hausmannite (Mn₃O₄), uniaxial [001] strain of -2.25% by DFT-PBE (remark: not the ground state) -> cell length a 5.863 Å, unit-cell edge length c 9.398 Å, volumetric mass density 4.705 g/cm3, average nearest-neighbor distance 1.969 Å, shortest center-to-vertex distance in the O coordination polyhedron 1.958 Å, longest O–neighbour distance in the first coordination sphere 2.030 Å; vs measured: unstrained Mn3O4 (hausmannite, I41/amd): density = 4.84 g/cm³ (given as specific gravity); unstrained Mn3O4 (tetragonal spinel, I41/amd): a = 5.763, c = 9.469 Å (298 K, synchrotron powder XRD)
SnSi₄Ge₅ (No. 119) by PET-OMat-S (machine-learned potential) -> formation enthalpy 0.06 eV per atom